With SOGGA, we obtain for Co5Pt3Ge4 [Pm] a net magnetization of 0.4 μB per atom. With MACE-MPA-0+D3(BJ) (machine-learned potential), we obtain for KLiMgO2 [C2/m] a lowest Γ-point phonon frequency excluding acoustic modes (imaginary reported as negative) of 66.29 1/cm. With optB88-vdW, we obtain for a neutral vacant Pt site (Va_Pt) (site 2 of 3) in Ba2Pt4NiGe3 [P-4m2] (30-atom supercell, referenced to the pure elements) (remark: doubtful: it includes the strain energy of another functional's geometry) an E_form of 0.9 eV. Calculations on a Bi dopant on a Te site (Bi_Te) (site 2 of 5) in ordered Ga1.5Al0.5Se0.5Te2.5 [Cm] (1 in every 15 substituted) with DFT-HSE06 (remark: doubtful: a missing or small moment may come from starting with too little spin, or none) yield a computed width of the largest electronic gap close to EF of 1.366 eV, a cell spin magnetic moment of 0.000 μ_B and a largest single-site spin moment (m_max) of 0.000 μ_B. Calculations on the (110) surface of Ti3Ru2 [P4/mmm] (6.5 Å film) with DFT-PBEsol yield an electronic DOS in a window of about ±0.2 eV centered on the Fermi energy of 0.933 states/eV per atom. With DFT-HSE06, we obtain for a 2D form of SnZnTe2 a computed width of the largest electronic gap close to EF of 1.761 eV and a computed gap between the highest occupied and lowest unoccupied levels of 1.761 eV. With HISS, we obtain for the (100) YNbSn surface [P4/nmm] (10.4 Å slab) (remark: doubtful) an electronic DOS in a window of about ±0.2 eV centered on the Fermi energy of 0.335 states/eV per atom. Calculations on Bi2Sb2STe5 [P2/m] with r2SCAN+D3(BJ) yield a harmonic mean of the directional hole effective masses of 0.119 m₀. Calculations on BaPd2Al3 [P6/mmm] with DFT-PBEsol yield an electronic DOS in a window of about ±0.4 eV centered on the Fermi energy of 0.621 states/eV per atom. With r2SCAN+SOC, we obtain for the (110) surface of Ti3RhPt2 [P4/mmm] (8.0 Å film) a WF of 4.1 eV. With DFT-r2SCAN, we obtain for Nb12Pd3In [Pmmm] a unit cell dimension a of 5.192 Å, a cell length b of 5.195 Å and a unit cell dimension c of 10.46 Å. Calculations on the (10-10) ZrMoN2 surface [P31m] (10.6 Å slab) with DFT-r2SCAN yield a mean nearest-neighbour distance of 2.032 Å, a distance between the top and bottom atomic planes of the slab of 9.258 Å and a minimum interatomic distance of 1.817 Å. Calculations on the (100) CuIn2AsSe2 surface [I-4m2] (4.2 Å slab) with AM05 yield a computed bandgap energy of 0.6 eV. Calculations on InNO2 [P3121] with DFT-PBEsol yield a B0 of 23 GPa. In experiments on CdTe (wurtzite, P63mc), the band gap is 1.53 eV (nanostructure, micro-photoluminescence). With RS-DDH, we obtain for Mn substituting for Cd in wurtzite CdTe [P63mc] (1 in 18) a computed width of the largest electronic gap close to EF of 1.615 eV, a computed gap between the highest occupied and lowest unoccupied levels of 1.615 eV, a cell spin magnetic moment of 5 μ_B and a largest single-site spin moment (m_max) of 4.439 μ_B. Calculations on the (10-11) Cr2Mn surface [P-3m1] (9.9 Å slab) with HISS yield a WF of 3.5 eV.